First-principles data

| Crystal | Space group | Case | Functional | Result | experiment |
|---|---|---|---|---|---|
| Sn(TeO<sub>3</sub>)<sub>2</sub> | P2<sub>1</sub> | - | r2SCAN meta-GGA | calculated band gap 3.88 eV | - |
| CaAl<sub>2</sub>Si<sub>2</sub> | P-3m1 | - | r2SCAN+rVV10 | density 2.38 g/cm³; cohesive energy 4.22 eV/atom; states at Fermi level 0.10 per eV per atom | - |
| NaSr<sub>3</sub>TaO<sub>6</sub> | R-3c | - | r2SCAN meta-GGA | density 5.83 g/cm³; energy above competing phases -42 meV/atom; cohesive energy 5.91 eV/atom | - |
| Zr2Co | I4/mcm | - | DFT (PBEsol) | formation energy -0.28 eV/atom | formation enthalpy = -79.19 kJ/mol (298 K, direct synthesis calorimetry) |
| KTaMo2O9 | Cm | - | r2SCAN meta-GGA | calculated gap's slope with the logarithm of the volume 1.18 eV; gap's slope with pressure -14.8 meV per GPa; calculated least direct gap's slope with the logarithm of the volume 4.00 eV | - |
| Zr<sub>3</sub>ON<sub>2</sub> | P-3m1 | - | r2SCAN meta-GGA | net magnetic moment 0.00 μB/atom | - |
| K<sub>2</sub>O<sub>2</sub> | Cmce | - | r2SCAN meta-GGA | volume 18.8 Å³/atom | volume = 19.10 Å³/atom (diffraction) |
| S<sub>3</sub>O<sub>8</sub> | Cm | - | r2SCAN+rVV10 | density 2.28 g/cm³; cohesive energy 4.01 eV/atom | - |
| LiSbS<sub>2</sub> | C2/c | - | HSE06 hybrid DFT | formation energy -0.72 eV/atom | - |
| CsLiMoO<sub>4</sub> | R3 | - | r2SCAN+rVV10 | lowest optical vibration at Γ 40 cm⁻¹; highest vibration at Γ, with the longitudinal shift 945 cm⁻¹; mean frequency of the polar vibrations 91 cm⁻¹ | - |
| Na<sub>6</sub>BiTeF | F-43m | - | r2SCAN meta-GGA | calculated least direct gap 0.56 eV | - |
| Rb<sub>2</sub>LiInI<sub>6</sub> | Fm-3m | - | r2SCAN+rVV10 | formation energy -1.18 eV/atom | - |
| WO3 | P4/nmm | - | r2SCAN meta-GGA | mean electron effective mass 0.29 m_e | WO3 (P21/c): electron mass = 0.9 m_e (298 K, approximate value) |
| CoNiAs2 | Pnnm | - | r2SCAN meta-GGA | net magnetic moment 0.13 μB/atom | - |
| Ca<sub>3</sub>Ta<sub>4</sub>O<sub>12</sub>F<sub>2</sub> | R-3m | - | HSE06 hybrid DFT | electronic permittivity 3.85; lowest optical vibration at Γ -18 cm⁻¹; highest vibration at Γ, with the longitudinal shift 923 cm⁻¹ | - |
| K<sub>3</sub>V<sub>5</sub>O<sub>14</sub> | P31m | - | HSE06 hybrid DFT | calculated least direct gap 3.61 eV | - |
| CsRbH<sub>2</sub>Br<sub>4</sub> | C2/m | - | the Bethe-Salpeter equation (on r2SCAN's bands) | binding energy of the lowest singlet exciton by the Bethe-Salpeter equation 1.365 eV; height of the first bright exciton above the lowest singlet 0.000 meV; separation of the lowest singlet from the first that isn't dark 0.000 meV; total oscillator strength of the first bright exciton 9.98 per nm³; best-polarised oscillator strength of the first bright exciton 29.9 per nm³; height of the lowest singlet exciton above the lowest triplet 961.7 meV | - |
| KNa3S4 | P-6m2 | - | r2SCAN meta-GGA | volume 24.6 Å³/atom | - |
| BaPdGa<sub>3</sub> | Cmcm | - | r2SCAN meta-GGA | volume 21.7 Å³/atom | - |
| LaY<sub>2</sub>In | P4/mmm | - | r2SCAN meta-GGA | net magnetic moment 0.39 μB/atom | - |
| Ba4AlGe3 | Pmm2 | - | DFT (PBEsol) | phonon-limited resistivity at 300 K 152.2 μΩ cm | - |
| Sr2(BH4)I3 | P3m1 | - | r2SCAN meta-GGA | density 3.62 g/cm³; energy above competing phases 1 meV/atom; cohesive energy 3.40 eV/atom | - |
| LaIr<sub>2</sub>Al | R-3m | pair: Al Ir | a learned potential, in random cells that it relaxed and DFT didn't | ordering energy by a learned potential, in cells that it relaxed and DFT didn't 219 meV per atom | - |
| KAgF4 | I4/mcm | - | r2SCAN+rVV10 | formation energy -1.95 eV/atom | - |
| WO<sub>2</sub>Br<sub>2</sub> | Fmm2 | - | r2SCAN+D4 | calculated band gap 1.90 eV | - |
| MoCoB | Pnma | - | PBEsol, at 300 K with vibrations | volume at 300 K with vibrations by PBEsol 10.04 Å³ per atom | volume = 10.26 Å³/atom (diffraction) |
| BaGe<sub>3</sub> | P6<sub>3</sub>/mmc | - | r2SCAN meta-GGA | share of sunlight that a flat surface absorbs 47 %; plasmonic quality −ε1/ε2 at 800 nm 0.38; reflectance at 800 nm 50 %; transmittance of daylight through a film 10 nm thick 39 % | - |
| SrNi<sub>2</sub>P<sub>2</sub> | I4/mmm | - | r2SCAN meta-GGA | plasma energy in r2SCAN 4.93 eV; resistivity at 300 K of a square wire 8 nm wide in r2SCAN 32.4 μΩ cm; phonon-limited resistivity at 77 K by Ziman's formula in r2SCAN 4.82 μΩ cm; rise of the phonon-limited resistivity with temperature at 300 K in r2SCAN 0.37 % per K; Drude lifetime of the electrons at 300 K 6.7 fs; ratio of the highest to the lowest resistivity by direction in r2SCAN 2.63 | - |
| MgGa<sub>4</sub>N<sub>4</sub> | R-3m | - | a calculation of effective masses (r2SCAN on HSE06's structure, without spin-orbit coupling) | mean hole mass in r2SCAN 2.03 mₑ; density-of-states mass of the electrons 0.18 mₑ; electron mass in the lightest direction 0.15 mₑ; electron mass in the heaviest direction 0.21 mₑ; electrons' distance to the next band at their edge 1.60 eV; density-of-states mass of the holes 4.80 mₑ | - |
| BaHSBr | P6<sub>3</sub>mc | - | r2SCAN+rVV10, for one domain at 0 K | size of the longitudinal piezoelectric coefficient d along c 4.9 pC/N | - |
| YbRu<sub>2</sub>As<sub>2</sub> | I4/mmm | - | r2SCAN meta-GGA | resistivity at 300 K of a square wire 8 nm wide in r2SCAN 26.4 μΩ cm | - |
| LiCl<sub>3</sub> | C2/m | - | r2SCAN+rVV10 | net magnetic moment 0.00 μB/atom | - |